Calculated properties

r²SCAN+rVV10 predicts that the mercury indium telluride HgIn4Te3 (P2/c) has a volume of 29 Å³ per atom.
revTPSS gives ScMn2Co4Ga (P4/mmm) a volume of 12 Å³ per atom.
r²SCAN gives Al6As4O15 (C2221) a volume of 13 Å³ per atom.
Experimentally, RhTe2 (Pa-3) has a volume of 22.27 Å³/atom (diffraction). vdW-DF-cx gives CdI2-type rhodium ditelluride a volume of 24 Å³ per atom.
When Cs2Cd3Te4 (Ibam) is measured, the volume is 37.08 Å³/atom (diffraction). r²SCAN+rVV10 predicts that the cesium cadmium telluride Cs2Cd3Te4 (P42/mcm) has a volume of 37 Å³ per atom.
r²SCAN+rVV10 predicts that the thallium indium tin telluride Tl2In10Sn3Te19 (C2) has a volume of 36 Å³ per atom.
r²SCAN gives the barium niobium oxide Ba5Nb2O9 (P63/mmc) a volume of 18 Å³ per atom.
r²SCAN+rVV10 gives the cadmium tin iodide CdSn2I6 (R-3) a volume of 39 Å³ per atom.
r²SCAN gives FeCoNi2 (P4/mmm) a volume of 11 Å³ per atom.
r²SCAN+rVV10 gives ordered Ge0.75Si0.25S2 (P-4m2) a volume of 22 Å³ per atom.
r²SCAN gives VWSi4N8 (Pmma) a volume of 10 Å³ per atom.
r²SCAN+rVV10 predicts that the K-Au-Ga compound KAu8Ga14 (I4mm) has a volume of 19 Å³ per atom.